DFT results

orthorhombic BeHgS2(100) surface in Pna21, film thickness 16.0 Å by DFT-HSE06 → surface energy 0.31 J/m2
Pd3Cu3Sn2 in Pmmm by DFT-PBEsol → volume 14.8 Å³/atom
orthorhombic Ru5Si3 in Pbam, Bi replacing Ru (next to 8 Ru and 6 Si), substitution level 1/20 by MS-PBEl → density of states within about 0.4 eV of the Fermi level 0.553 states/eV per atom
CuAu-ordered CuInS2, Ge replacing In, substitution level 1/8 by DFT-HSE06 (remark: doubtful: it includes the strain energy of another functional's geometry) → substitution energy 1.96 eV
monoclinic TiTa2C2 in C2/c, B replacing C, substitution level 1/12 by DFT-r2SCAN → lattice constant a 5.361 Å, lattice constant b 9.385 Å, lattice constant c 5.377 Å, mean distance from the doped site to its 6 nearest neighbours 2.202 Å, change in volume per atom 0.737 %
monoclinic Ge9C in Cm, neutral Ge interstitial, 30 atoms per supercell by GFN1-xTB (tight binding) → density of states within about 0.4 eV of the Fermi level 0.183 states/eV per atom
trigonal Co2AgCu2 in P3m1, Zn replacing Co (site 4 of 4), 25% Zn substitution by rMS-RPBEl → density of states within about 0.4 eV of the Fermi level 0.506 states/eV per atom, spin polarisation near the Fermi level -39.82 %, net spin moment of the cell 5.214 μB, largest spin moment on one atom 1.829 μB
orthorhombic BaMgH4 in Cmcm, Ga replacing Mg, substitution level 1/8 by mBEEF (remark: doubtful: it includes the strain energy of another functional's geometry) → substitution energy 2.54 eV
rhombohedral YScCSe(11-20) surface in R3m, film thickness 3.6 Å by DFT-HSE06 → mean distance to the nearest neighbour 2.270 Å, distance between the film's outermost nuclei 2.894 Å, shortest distance between two atoms 2.094 Å
tetragonal Ir8Cu(100) surface in I4/mmm, film thickness 8.1 Å by DFT-PBEsol → surface energy 3.27 J/m2
TaFe2Ni9 in P4/mmm, neutral Fe vacancy, 48-atom cell by DFT-PBEsol → density of states within about 0.4 eV of the Fermi level 0.751 states/eV per atom, spin polarisation near the Fermi level -34.76 %, net spin moment of the cell 34.48 μB, largest spin moment on one atom 3.004 μB
tetragonal RhPd3 in I4/mmm by vdW-DF2 → density of states within about 0.4 eV of the Fermi level 1.589 states/eV per atom, spin polarisation near the Fermi level -5.38 %, largest spin moment on one atom 0.724 μB
rhombohedral YSc2N(11-20) surface in R-3m, film thickness 6.5 Å by DFT (LDA) → density of states within about 0.2 eV of the Fermi level 1.267 states/eV per atom
monoclinic ordered HgSe0.5S0.5 in Cm by DFT-PBEsol → volume 27.1 Å³/atom
tetragonal HfRuPdGa(100) surface in I-4m2, film thickness 4.2 Å by DFT-HSE06 → calculated band gap 0.00 eV
orthorhombic ordered Rb0.5Li0.5Br(100) surface in Immm, film thickness 4.3 Å by HISS → calculated smallest direct gap 5.969 eV
rhombohedral TaCoNiSi3(11-20) surface in R3m, film thickness 3.9 Å by SOGGA (remark: doubtful: it includes the strain energy of another functional's geometry) → surface energy 2.26 J/m2
tetragonal Ti2ZnSn in I4/mmm by DFT-HSE06 → density of states within about 0.2 eV of the Fermi level 0.485 states/eV per atom, mean Fermi velocity 5.051 10⁵ m/s
triclinic InSn5O3F3Br3 in P1, distant pair by DFT-r2SCAN → calculated widest gap near the Fermi level 1.740 eV, calculated gap between filled and empty levels 1.740 eV
CaScTaIr2, (100) thin film, about 9 Å thick, with rhodium in place of the outermost iridium by MS1 → density of states within about 0.2 eV of the Fermi level 0.708 states/eV per atom, spin polarisation near the Fermi level 8.59 %, largest spin moment on one atom 0.348 μB
VCo2Ga in Fm-3m, (110) surface, 4.0 Å film by DFT-PBEsol → density of states within about 0.2 eV of the Fermi level 1.236 states/eV per atom, largest spin moment on one atom 0.000 μB
monoclinic InGa3P2Sb2 in C2 by PBEsol+D3(BJ) → mean electron mass 0.04 m_e
tetragonal Au6AgIn2(100) surface in P42/mnm, film thickness 4.4 Å by DFT-PBEsol → mean distance to the nearest neighbour 2.809 Å, distance between the film's outermost nuclei 3.103 Å, shortest distance between two atoms 2.795 Å
tetragonal Ir8Co in I4/mmm by MACE-MPA-0 (machine-learned potential) → volume 14.1 Å³/atom
hexagonal Cu5Si in P-62m, neutral Cu-site vacancy (next to 10 Cu and 2 Si), 36 atoms per supercell by DFT-r2SCAN → density of states within about 0.4 eV of the Fermi level 0.320 states/eV per atom
hexagonal ordered W0.5Mo0.5Se2 in P-6m2, neutral Mo interstitial, 24 atoms per supercell by r2SCAN+rVV10 (remark: doubtful: the moment doesn't fit the electron count, so bands are partly filled on this k-mesh) → calculated widest gap near the Fermi level 0.218 eV, calculated gap between filled and empty levels 0.000 eV; vs measured: W0.5Mo0.5Se2 (monolayer, P63/mmc): optical gap = 1.63 eV (monolayer, 12 K, photoluminescence)
monoclinic Bi2In2Sb2Te9 in C2/m, two-dimensional (2D) nanosheet, 1-layer by PET-OMat-S (machine-learned potential) (remark: doubtful: it includes the strain energy of another functional's geometry) → energy of formation -0.20 eV/atom
monoclinic Na4GaI5 in C2/m by PET-MAD-S 1.6 (machine-learned potential) → energy of formation -1.35 eV/atom
Sc5CO5 in C2/m, (100) surface, 9.4 Å film by HSEsol → work function 2.01 eV
tetragonal MoIr(110) surface in P4/mmm, film thickness 7.7 Å by LDA (VWN) → density of states within about 0.2 eV of the Fermi level 1.048 states/eV per atom
monoclinic Rb2CdZn2S4(010) surface in C2/m, film thickness 7.7 Å by GAM → ionization energy 4.89 eV
orthorhombic Zr3IrN in Cmcm, neutral Zr on the Ir site, 30-atom host supercell, chemical potentials taken from the elemental phases by DFT-PBEsol → defect formation energy 2.75 eV